First-principles data

hexagonal molybdenum mononitride (MoN) [No. 194]
functional: DFT (PBEsol)
cell volume per atom: 9.8 Å³ per atom
measured: MoN (P63mc): volume 10.01 Å³/atom (diffraction)

AgLiCl2 [R-3m], +1% uniaxial strain along [0001]
functional: MACE-MPA-0+D3(BJ) (machine-learned potential)
remark: without LO-TO splitting
top zone-centre optical mode: 291 cm^-1